CrGa4 [C2/m], biaxial ε∥ = -2%, (001) plane
functional: DFT-PBE
a-axis lattice constant: 8.887 angstrom
cell parameter along the b axis: 3.739 angstrom
c lattice constant: 6.195 angstrom
ρ_calc: 6.984 g/cm³
average nearest-neighbor distance: 2.680 angstrom
minimum first-shell distance around Cr: 2.729 angstrom

platinum monosulfide (PtS) [P63/mmc]
functional: DFT-PBE
volume: 16.9 Å3/atom
experimental value: PtS (P42/mmc): volume 18.36 Å³/atom (diffraction)